Computed values

SnSi<sub>7</sub> (No. 115) | DFT (r2SCAN) | cell volume per atom 21.7 Å³/atom
LuIn2Ga (P4/mmm) | SevenNet-0 (machine-learned potential) | modulus of rigidity (Hill average) 11.11 GPa | modulus of elasticity (Hill average) 31.16 GPa | elastic constant C<sub>11</sub> 68.25 GPa | elastic constant C<sub>12</sub> 47.30 GPa | elastic constant C<sub>13</sub> 50.30 GPa | elastic constant C<sub>33</sub> 53.53 GPa
TiSi<sub>3</sub>O<sub>8</sub> (No. 21) | PW91 | calculated direct band gap 3.286 eV
Bi<sub>2</sub>BAlO<sub>6</sub> (No. 123) | DFT (PBE) | reciprocal of the direction-averaged inverse hole effective mass 1.185 m_e
LiGaO2 (P3m1) | DFT (PBE) | cell volume per atom 11.2 Å³/atom; vs measured: LiGaO2 (Pna21): volume = 10.75 Å³/atom (diffraction)
Sb<sub>4</sub>Se<sub>3</sub>Te<sub>3</sub> (No. 12) | PBE+D3(BJ) | unit cell dimension a 19.88 angstrom | b lattice parameter 4.155 angstrom | cell length c 7.131 angstrom | crystallographic density D<sub>x</sub> 6.274 g/cm^3 | avg. NN distance r<sub>NN</sub> 2.880 angstrom | conventional unit cell angle β 95.95 °
W<sub>2</sub>TeO<sub>9</sub> (No. 65), -3.6% [100] uniaxial strain, lateral dimensions fixed | DFT (PBE) | axial stress under uniaxial loading (tensile positive) -14.31 GPa
WSSe (No. 160), under an applied pressure of 3 GPa | GW (G₀W₀@PBE) | calculated bandgap 0.99 eV; vs measured: WSSe (R3m): optical gap = 1.77 eV (film, 1 layer, 295 K, micro-photoluminescence peak)
CCPS (No. 5) | rev-vdW-DF2 | unit cell dimension a 5.867 angstrom | b lattice parameter 10.18 angstrom | cell length c 6.599 angstrom | crystallographic density D<sub>x</sub> 3.261 g/cm^3 | avg. NN distance r<sub>NN</sub> 2.132 angstrom | conventional unit cell angle β 107.0 °
GeSe (F-43m) | rev-vdW-DF2 | density of states N(E) averaged over approximately E<sub>F</sub> ± 0.2 eV 0.200 states/eV per atom | mean magnitude of the group velocity on the Fermi surface 3.634 10⁵ m/s | energy relative to the rock-salt phase 301.6 meV atom⁻¹
LaBi<sub>2</sub>FeO<sub>6</sub> (No. 146), under an applied pressure of 5 GPa | DFT (r2SCAN) (remark: doubtful) | reciprocal of the direction-averaged inverse hole effective mass 2.042 m_e
Na2Zn2CS (P4mm) | DFT (PBEsol) | effective mass of electrons 0.16 m_e
Ti4CoAlN2 (P-6m2), at 3 GPa | DFT (PBEsol) | density of states N(E) averaged over approximately E<sub>F</sub> ± 0.2 eV 0.710 states/eV per atom
2H-WS2 (P63/mmc), -2.25% uniaxial strain along [11-20] | GFN1-xTB (tight binding) (remark: doubtful: it relaxed to a cell whose proportions differ from the given one's by over 8%) | calculated bandgap 1.84 eV; vs measured: WS2 (P63/mmc): band gap = 1.3 eV (single crystal, p-type)
2H-tin(IV) sulfide (No. 164) | PBE+D3(BJ) | lowest zone-centre optic mode frequency (negative when imaginary) 199.6 cm-1 | ⟨ε<sub>∞</sub>⟩ 8.060 | orientationally averaged refractive index in the long-wavelength limit 2.839; vs measured: electronic permittivity = 7.6 (in the basal plane, infrared reflectivity), refractive index = 2.85 (in the basal plane)
Pb<sub>2</sub>HfTiO<sub>6</sub> (No. 38) | DFT (PBEsol) (remark: doubtful) | average distance from the Hf site to its 6 nearest neighbors 2.069 angstrom
SiGe (No. 4) | DFT (LDA) | calculated bandgap 0.72 eV; vs measured: Si0.5Ge0.5 (alloy, amorphous): optical gap = 1.43 eV (film, hydrogenated a-Si,Ge:H, about 50 at.% Ge, magnetron sputtered, Tauc plot)
AlB2-type lutetium diboride | DFT (r2SCAN) | density of states N(E) averaged over approximately E<sub>F</sub> ± 0.2 eV 0.260 states/eV per atom | mean magnitude of the group velocity on the Fermi surface 7.289 10⁵ m/s
Mg3Zn2Cd3Se8 (Pm) | DFT (LDA) | E<sub>form</sub> -0.82 eV atom⁻¹
W<sub>3</sub>MoO<sub>12</sub> (No. 123), +2.4% biaxial strain in (110), no Poisson relaxation | DFT (r2SCAN) | avg. NN distance r<sub>NN</sub> 1.930 angstrom | shortest W–neighbor distance in the first coordination shell 1.925 angstrom | longest center-to-vertex distance in the W coordination polyhedron 1.948 angstrom
RuPt<sub>2</sub>Ni<sub>2</sub>Si<sub>4</sub> (No. 156) | DFT (PBE) | crystallographic density D<sub>x</sub> 8.897 g/cm^3 | avg. NN distance r<sub>NN</sub> 2.369 angstrom | unit cell dimension a 3.963 angstrom | cell length c 9.895 angstrom | average distance from the Ru site to its 8 nearest neighbors 2.525 angstrom
iron orthoniobate (No. 22) | r2SCAN+rVV10 | magnetic moment 0.00 μB per atom
GeCrTe3, sheet, +2% biaxial strain in its plane | DFT (PBE) | avg. NN distance r<sub>NN</sub> 2.629 angstrom | out-of-plane distance between the outermost atoms 3.374 angstrom | shortest Cr–neighbor distance in the first coordination shell 2.792 angstrom | longest center-to-vertex distance in the Cr coordination polyhedron 2.792 angstrom
InC (No. 225), cell parameters taken from InN | DFT (LDA) | elastic constant C<sub>44</sub> 63.67 GPa | ν (Hill average) 0.326 | polycrystalline P-wave velocity 6.126 km/s | polycrystalline transverse sound velocity 3.111 km/s | θ<sub>D</sub> from elastic constants 448.5 K
BaSrHf2O6 (P4/mmm), -0.8% biaxial strain in the (110) plane | DFT (PBEsol) (remark: doubtful) | reciprocal of the direction-averaged inverse hole effective mass 1.178 m_e
Pt<sub>4</sub>GeSi<sub>3</sub> (No. 6), -1.5% [010] uniaxial strain | DFT (PBEsol) | unit cell dimension a 5.663 angstrom | b lattice parameter 3.569 angstrom | cell length c 6.004 angstrom | crystallographic density D<sub>x</sub> 12.82 g/cm^3 | avg. NN distance r<sub>NN</sub> 2.434 angstrom | shortest Ge–neighbor distance in the first coordination shell 2.506 angstrom
NaLaHf<sub>2</sub>O<sub>6</sub> (No. 121), +2% [001] uniaxial strain, lateral dimensions fixed | DFT (PBEsol) (remark: doubtful) | effective mass of electrons 1.56 m_e
In5P4As (Cm) | SCAN | reciprocal of the direction-averaged inverse hole effective mass 0.130 m_e
In<sub>4</sub>GaAlN<sub>6</sub> (No. 156), +2% [11-20] uniaxial strain | DFT (LDA) | cell volume per atom 13.7 Å³/atom
Cu<sub>2</sub>NiPb (No. 225) | optB88-vdW | cell volume per atom 15.2 Å³/atom
MgInAlO<sub>4</sub> (No. 160), +1% [1-100] uniaxial strain | DFT (r2SCAN) (remark: doubtful) | reciprocal of the direction-averaged inverse hole effective mass 2.777 m_e
Ga<sub>2</sub>PAs (No. 8), +3% [100] uniaxial strain | WC | calculated bandgap 0.73 eV; vs measured: unstrained GaP0.5As0.5 (alloy, F-43m): band gap = 2.05 eV